Simulation summary

MgBa2AsP (space group Cmc2_1) by r2SCAN+SOC => undoped conductivity σ along lattice vector a divided by scattering time τ at 600 K 3.1e-05 ×10¹⁸ per Ω m s, undoped conductivity σ along lattice vector a divided by scattering time τ at 900 K 0.0039 ×10¹⁸ per Ω m s, ratio of b-axis electrical conductivity to relaxation time at 600 K without doping 9.6e-06 ×10¹⁸ per Ω m s, ratio of b-axis electrical conductivity to relaxation time at 900 K without doping 0.0011 ×10¹⁸ per Ω m s, undoped conductivity σ along lattice vector c divided by scattering time τ at 600 K 1.1e-05 ×10¹⁸ per Ω m s, undoped conductivity σ along lattice vector c divided by scattering time τ at 900 K 0.0015 ×10¹⁸ per Ω m s
MgHg2CdS4 (space group I-42m), electrons by HSE06+SOC => maximum PF/τ at room temperature 1.6 ×10¹⁰ W/(m K² s), maximum PF/τ at 600 K 4.5 ×10¹⁰ W/(m K² s), maximum PF/τ at 900 K 8.0 ×10¹⁰ W/(m K² s)
Ga8As7P (space group F-43m), P 2p core level, reference: CoP, in space group 62 by r²SCAN => core-level-to-VBM binding energy difference 128.28 eV, shift in binding energy -1.22 eV, initial-state core-level shift -1.57 eV, screening contribution to ΔE_B 0.36 eV
magnesium gallium oxide (MgGa4O7) (space group C2/c) by r²SCAN => average phonon frequency of the Mg atoms 324 cm-1, average phonon frequency of the Ga atoms 251 cm-1, average phonon frequency of the O atoms 481 cm-1
Sn3PO4F3 (space group R3) by r²SCAN => first-neighbor distance r(P–O) 1.54 Å, first-neighbor distance r(Sn–F) 2.08 Å
zinc vanadium oxide (ZnV3O7) (space group P-1), at T = 300 K by r2SCAN+U => third-order anharmonic force in classically sampled thermal configurations as a percent of the harmonic force 17, four-phonon scattering as a percentage of all scattering of heat-carrying phonons 10, coherences' conductivity κ_C as a percentage of total lattice thermal conductivity 31
hafnium titanium nickel antimonide (Hf2TiNi4Sb4) (space group I-42m) by r2SCAN+SOC (remark: The undoped crystal's own electrons and holes change the coefficient by 10 μV/K or more up to 10¹⁸ per cm³ at 600 K and up to 10¹⁹ at 900 K, and the second set's often at heavier doping and lower temperature too. Those values hang on the gap, and on giving electrons and holes the same relaxation time. HSE06 gives these bands a gap of 0.73 eV) => Seebeck coefficient S (undoped, DOS scattering, 300 K) 343 μV/K, Seebeck coefficient S (undoped, DOS scattering, 600 K) 184 μV/K, Seebeck coefficient S (undoped, DOS scattering, 900 K) 57 μV/K
platinum sulfide (PtS2) (space group R-3m), at T = 300 K by r2SCAN+rVV10 => third-order anharmonic force in classically sampled thermal configurations as a percent of the harmonic force 13, four-phonon scattering as a percentage of all scattering of heat-carrying phonons 6, coherences' conductivity κ_C as a percentage of total lattice thermal conductivity 0.00
magnesium mercury selenide (Mg2HgSe3) (space group Cc) by r2SCAN and r2SCAN+rVV10 => ω_LO,max 325 cm-1
CaCd2Sb2 (space group P-3m1), at 300 K by r2SCAN+rVV10 => lattice thermal conductivity (κ_l) along [100] 2.4 W m-1 K-1, κ_lat (b axis) 2.4 W m-1 K-1, κ_L,c 1.8 W m-1 K-1 [measured: thermal conductivity = 1.06 W/(m K) (295 K, less the electrons' part, measured total less a negligible Wiedemann-Franz part)]
strontium nickel oxide (Sr3Ni2O5) (space group Immm), at T = 600 K by r2SCAN+U => lattice thermal conductivity κ_L 3.4 W m-1 K-1, lattice thermal conductivity without isotope scattering 3.4 W m-1 K-1, lattice thermal conductivity at a grain size of 100 nm 2.7 W m-1 K-1, lattice component of thermal diffusivity 1.2 mm²/s, C_V per unit volume 2.91 MJ/(m³ K), heat-capacity-weighted mean anharmonic linewidth relative to frequency (%) 6.2
SnZnSbAs (space group Cc) by r2SCAN+SOC (remark: The undoped crystal's own electrons and holes change the coefficient by 10 μV/K or more up to 10¹⁸ per cm³ at 300 K, up to 10¹⁹ at 600 K and up to 10¹⁹ at 900 K, and the second set's often at heavier doping and lower temperature too. Those values, of which some even have their sign reversed, hang on the gap, and on giving electrons and holes the same relaxation time. r2SCAN usually makes a gap too narrow. HSE06 gives these bands a gap of 0.45 eV) => Seebeck coefficient S (undoped, DOS scattering, 300 K) -170 μV/K, Seebeck coefficient S (undoped, DOS scattering, 600 K) -89 μV/K, Seebeck coefficient S (undoped, DOS scattering, 900 K) -66 μV/K
maldonite (BiAu2) by r²SCAN => ω_p 4.4 eV, root mean square electron velocity on the Fermi surface 0.87 ×10⁶ m/s, logarithmic average phonon frequency ω_log 3.7 meV, ħω̄_2 4.8 meV, electron-phonon coupling constant λ times mean square phonon energy 25 meV², λ-weighted median phonon energy 3.4 meV
CdCu2SiTe2S2 (space group Fmm2) by r²SCAN => ν of the strongest IR band 437 cm-1, integrated intensity of the strongest infrared absorption band 644 km/mol, total IR intensity 1975 km/mol, ω_LO,max 462 cm-1
calcium bismuth oxide (CaBiO3) (space group R3) by r²SCAN => maximum longitudinal piezoelectric modulus e 0.72 C m⁻², largest longitudinal piezoelectric modulus d 7.0 pC/N, largest shear piezoelectric strain coefficient 14.3 pC/N, hydrostatic piezoelectric strain coefficient (magnitude) 5.7 pC/N, longitudinal g_max 35.2 mV m/N, highest thickness coupling coefficient k_t² 2.6 %
ordered Zr0.5Ti0.5O2 (space group P2/c), at T = 600 K by r²SCAN => lattice thermal conductivity (κ_l) along [100] 3.9 W m-1 K-1, κ_lat (b axis) 2.8 W m-1 K-1, κ_L,c 4.2 W m-1 K-1